With WC, we obtain for Mg3 Sn1 Y4 (R-3m) (remark: doubtful: it includes the strain energy of another functional's geometry) a formation energy of -0.31 eV/atom.
Calculations on Al3 In1 N1 Sb3 (R3m) with OFR2 yield a formation energy of -0.11 eV/atom.
Calculations on Hg2 Rb1 Sc1 Te4 (I222) (+1.5% shear deformation between [010] and [100]) with PBEsol yield a hole mass (harmonic mean over directions) of 1.148 m_e, an energy relative to the unstrained cell of 0.319 meV/atom and a shear stress of 0.185 GPa.
Calculations on a sheet of PbI2 (-1% biaxial strain in its plane) with WC yield a mean electron effective mass of 0.25 m_e.
Calculations on wurtz-stannite Cu<sub>2</sub>ZnGeSe<sub>4</sub> with evGW0@r²SCAN yield a calculated smallest direct gap of 0.691 eV. Measurements on Cu2ZnGeSe4 (I-4) find a band gap of 1.38 eV (powder, diffuse reflectance).
With PET-OMat-S (machine-learned potential), we obtain for Ca1 Nb2 O6 Sr1 (Pmn2<sub>1</sub>) (+2.25% [010] uniaxial strain, lateral dimensions fixed) an energy relative to the unstrained cell of 4.881 meV/atom and a uniaxial stress, positive in tension of 5.167 GPa.
Calculations on Al1 In1 P1 Sb1 (Pmc2<sub>1</sub>) with PBEsol (remark: without LO-TO splitting) yield a highest zone-center phonon frequency of 379 cm-1.
Calculations on VCuTe2 (P21/m) (spins parallel) with PBEsol yield a largest spin moment on one atom of 1.877 μB, a density of states within about 0.4 eV of the Fermi level of 0.461 states/eV per atom and a spin polarisation near the Fermi level of 36.41 %.
With EAM (force field), we obtain for Pb1 Pt7 (Fm-3m) (biaxial ε<sub>∥</sub> = +2%, (110) plane) an energy relative to the unstrained cell of 3.184 meV/atom and a mean in-plane stress, positive in tension of 1.685 GPa.
Calculations on Ac2 Br1 I1 O8 Sc4 (I4/mmm) with r²SCAN yield a density of 5.726 g/cm³, a mean distance to the nearest neighbour of 2.323 Å, a lattice constant a of 5.499 Å, a lattice constant c of 18.58 Å and a mean distance from the Sc site to its 4 nearest neighbours of 2.080 Å.
With SG4, we obtain for Rh2Pt4In7Sn (Pm) a calculated band gap of 0.00 eV.
Calculations on Ta6Al7 (R-3m) (-3% uniaxial strain along [11-20]) with r²SCAN yield a lattice constant c of 27.83 Å, a density of 10.30 g/cm³, a mean distance to the nearest neighbour of 2.615 Å, a shortest distance from Al to its first shell of neighbours of 2.457 Å, a longest distance from Al to its first shell of neighbours of 3.061 Å and a mean transverse strain of 0.728 %.
With r²SCAN, we obtain for Fe1 Sb1 Te1 (P2<sub>1</sub>/c) (uniaxial strain ε = +1.5% along [100]) a hole mass (harmonic mean over directions) of 0.702 m_e, an energy relative to the unstrained cell of 2.842 meV/atom and a uniaxial stress, positive in tension of 2.958 GPa.
Calculations on Hf1 Se6 Ta1 Zr1 (P3m1) ((0001) biaxial strain, ε<sub>∥</sub> = +1%, ε<sub>⊥</sub> = 0) with r²SCAN+D3(BJ) yield a density of states within about 0.2 eV of the Fermi level of 0.311 states/eV per atom, an energy relative to the unstrained cell of 2.219 meV/atom and a mean in-plane stress, positive in tension of 1.484 GPa.
With r²SCAN, we obtain for Ag1 Gd1 Se2 (I4<sub>1</sub>md) (at 3 GPa) a net magnetic moment of 1.75 μB/atom.
Calculations on Ca2 S6 Sn1 Zr1 (P2<sub>1</sub>/c) (biaxial ε<sub>∥</sub> = +1.6%, (001) plane) with PBEsol yield a volume of 22.1 Å³/atom.
Calculations on Au1 Hf1 Mn1 (I4mm) with PBEsol (remark: not the ground state) yield a bulk modulus of 147 GPa.
With WC, we obtain for Mg1 O6 V2 Zr1 (R3) (ferromagnetic configuration) a volume of 10.6 Å³/atom.
With r²SCAN+rVV10, we obtain for WTa3Te8 (P-6m2) (at 2 GPa) a lattice constant a of 3.618 Å, a lattice constant c of 27.34 Å, a density of 9.361 g/cm³, a mean distance to the nearest neighbour of 2.767 Å, a shortest distance from W to its first shell of neighbours of 2.735 Å and a longest distance from W to its first shell of neighbours of 2.735 Å.
With LDA, we obtain for KGaSe2 (I-42d) (on the lattice of KInSe2) (remark: doubtful: it relaxed to a cell whose proportions differ from the given one's by over 8%) a mean electron effective mass of 0.25 m_e.
Calculations on TlI-type SnS (biaxial ε<sub>∥</sub> = +3%, (001) plane) with r²SCAN yield an energy relative to the unstrained cell of 7.009 meV/atom and a mean in-plane stress, positive in tension of 1.462 GPa.
Calculations on Cu1 Fe4 Hf1 (F-43m) with LAK (remark: doubtful: it includes the strain energy of another functional's geometry) yield a formation energy of 0.11 eV/atom.
Calculations on wurtzite GaP (P6<sub>3</sub>mc) with EV93 yield a calculated smallest direct gap of 1.780 eV. Experiment gives GaP (P63mc) a band gap of 2.19 eV (nanostructure, film, 10 K, photoluminescence excitation).
Calculations on Cd6 S2 Se1 Te3 (Cm) (biaxial ε<sub>∥</sub> = -1%, (001) plane) with PBEsol yield an energy relative to the unstrained cell of 1.091 meV/atom and a mean in-plane stress, positive in tension of -0.571 GPa.
Calculations on Al7 Fe2 Mn2 (C2/m) with BEEF-vdW (remark: doubtful) yield a volume of 13.8 Å³/atom.
With HSE06, we obtain for Bi2 Cd1 O6 (C2/m) a calculated band gap of 0.00 eV.
With PBEsol, we obtain for Mn2S3 (R-3c) (at 4.5 GPa) a change in volume of -4.125 %.
With mBEEF, we obtain for Fe2Pd3Ni3 (Pmmm) (-3% biaxial strain in the (001) plane) a net magnetic moment of 1.24 μB/atom.
Calculations on Cu4 W1 (I4/m) with r²SCAN yield an elastic constant C33 of 270.8 GPa, an elastic constant C44 of 68.16 GPa, a Poisson's ratio (Hill average) of 0.414, a longitudinal speed of sound in a polycrystal of 4.563 km/s, a transverse speed of sound in a polycrystal of 1.750 km/s and an elastic Debye temperature of 255.3 K.
With PET-MAD-S 1.6 (machine-learned potential), we obtain for TiNb4C4 (I4/m) an elastic constant C44 of 119.5 GPa, a Poisson's ratio (Hill average) of 0.232, a longitudinal speed of sound in a polycrystal of 7.543 km/s, a transverse speed of sound in a polycrystal of 4.455 km/s and an elastic Debye temperature of 637.0 K.
With r²SCAN+SOC, we obtain for L12 Pt<sub>3</sub>Sn (Pm-3m) (+1.8% shear deformation between [110] and [001]) a density of states within about 0.2 eV of the Fermi level of 0.329 states/eV per atom, a mean Fermi velocity of 2.601 10⁵ m/s, an energy relative to the unstrained cell of 1.205 meV/atom and a shear stress of 1.308 GPa.
With r²SCAN+D3(BJ), we obtain for C11H8BrN3O (P-1) (at 3 GPa) a calculated band gap of 2.15 eV.